Computed values

In experiments on Ti2Sr3O7 (I4/mmm), the volume is 12.92 Å³/atom (diffraction). n = 2 Ruddlesden–Popper Ti2Sr3O7 was studied in PBEsol, where its volume per atom equals 13 Å³ per atom.
SnGeO2 [Cm] was studied in LDA, where its volume per atom equals 15 Å³ per atom.
MnCoLuO4 [R3m, No. 160] (-1.5% biaxial strain parallel to (0001)) was studied in PET-OMat-S (machine-learned potential), where its volume per atom equals 12 Å³ per atom.
Within rigid-ion Morse (force field), GeSnO4 [P321, No. 150] is found to have a volume per atom of 23 Å³ per atom.
VWTaP3 [Cm, No. 8] was studied in PET-OMAD-S (machine-learned potential), where its volume per atom equals 14 Å³ per atom.
Within Stillinger-Weber (force field), Zn4Cd4STe7 [Cm, No. 8] is found to have a volume per atom of 30 Å³ per atom.
Within PET-OMat-S (machine-learned potential), YDy [P-6m2, No. 187] (uniaxial strain ∥ [0001]: +0.8%) is found to have a volume per atom of 32 Å³ per atom.
Within PBE, Sc2Cr9IrPt2 [Cmcm] is found to have a volume per atom of 14 Å³ per atom.
Within Stillinger-Weber (force field), Zn5S4Se [R3m, No. 160] is found to have a volume per atom of 20 Å³ per atom.
Measurements on RbZnF3 (P63/mmc) find a volume of 14.50 Å³/atom (diffraction). Within LDA, RbZnF3 [Pm-3m] is found to have a volume per atom of 13 Å³ per atom.
When unstrained MnNaO2 (C2/m) is measured, the volume is 10.70 Å³/atom (diffraction). MnNaO2 [P2/c, No. 13] (-2.4% biaxial strain parallel to (010)) was studied in SevenNet-l3i5+D3(BJ) (machine-learned potential), where its volume per atom equals 11 Å³ per atom.
Within SevenNet-0+D3(BJ) (machine-learned potential), SnSi2O6 [C222, No. 21] (under an applied pressure of 12 GPa) is found to have a volume per atom of 11 Å³ per atom.